Crystal & Symmetry & System & expt. & Functional & Volume per atom [Å³ per atom] \\
\hline
Sc5AlN6 & C2/m, No. 12 & -0.5% uniaxial strain along [100] & - & MACE-MPA-0 (machine-learned potential) & 11.0 \\
pyrochlore yttrium hafnate & Fd-3m, No. 227 & - & - & WC & 12.8 \\
CeRhHg2In3 & P-4m2, No. 115 & - & - & PBEsol & 22.8 \\
Ge3Si13 & Cm & +1.6% biaxial strain in the (001) plane & - & PET-OMAD-S (machine-learned potential) & 20.9 \\
Sc4AlN5 & I4/mmm & at 10 GPa & - & CHGNet 0.3.0 (machine-learned potential) & 10.5 \\
Ca2Ni4Cu2P5 & I4/mmm & - & - & PBE & 14.2 \\
Ti2HgN2 & P4mm, No. 99 & - & - & PET-OMAD-S (machine-learned potential) & 15.9 \\
willemite-II trisilicon tetranitride & I-43d, No. 220 & at 20 GPa & Si3N4 (P63/m) at ambient pressure: volume 10.39 Å³/atom (150 K, diffraction) & PET-MAD-S 1.6 (machine-learned potential) & 8.9 \\
Na2CaOF2 & P4/mmm, No. 123 & +0.5% biaxial strain in the (001) plane & - & PET-OMat-S+D3(BJ) (machine-learned potential) & 16.6 \\
SnSiO4 & Cmmm, No. 65 & - & - & r2SCAN & 9.9 \\
HfZr2TiO8 & Pm, No. 6 & +1.2% uniaxial strain along [100] & - & PET-MAD-S 1.6 (machine-learned potential) & 19.8 \\
Mo2Co & Fm-3m, No. 225 & at 4.5 GPa & - & EAM (force field) & 16.7 \\
La2AlRuS6 & P4/mmm, No. 123 & - & - & LDA & 19.2 \\
BaNaAgSnSe4 & C2, No. 5 & at 4 GPa & - & PET-OMat-S (machine-learned potential) & 26.6 \\
HfZr2Nb2C2N3 & Imm2, No. 44 & +0.8% uniaxial strain along [100] & - & MACE-MPA-0 (machine-learned potential) & 11.9 \\
K2W3O9 & P-3m1, No. 164 & - & - & PBEsol & 12.6 \\
NbMoN2 & P-6m2, No. 187 & - & - & PBEsol & 10.3 \\
La2PbSnO6 & R-3 & - & - & PBEsol & 15.9 \\
Zn5S3Se2 & R3m & - & - & PET-OMat-S (machine-learned potential) & 21.5 \\
Co5Ga3Al2 & R-3m & - & - & MACE-MPA-0 (machine-learned potential) & 11.8 \\
Al2AsSb & R3m, No. 160 & - & - & r2SCAN+rVV10 & 25.9 \\
Pb2SSe & P4/mmm & - & - & r2SCAN & 28.1 \\
Cd2Hg2ZnTe5 & Imm2 & - & - & LDA & 32.3 \\
LaTiNSe2 & I2_12_12_1, No. 24 & - & - & PBE & 20.4 \\
Ba2SbTaO6 & Fm-3m, No. 225 & - & - & PBE & 15.8 \\
TiNbSi2 & R-3m, No. 166 & - & - & LAK & 17.0 \\
GeSi2N4 & Pm, No. 6 & -2% uniaxial strain along [001] & - & PBE & 11.3 \\
TiNbAlC & P-6m2, No. 187 & +0.8% biaxial strain in the (0001) plane & - & LDA & 13.8 \\
KHgBr3 & R3c, No. 161 & - & - & PET-OMat-S (machine-learned potential) & 34.5 \\
vacancy-ordered double perovskite caesium hexachloroplumbate(IV) & - & - & volume 31.57 Å³/atom (diffraction) & r2SCAN & 32.6 \\
TiSnO4 & Pnc2 & -1.6% uniaxial strain along [010] & - & rigid-ion Morse (force field) & 11.1 \\
rock-salt InN & Fm-3m & - & InN (P63mc): volume 15.39 Å³/atom (diffraction) & RPBE & 13.4 \\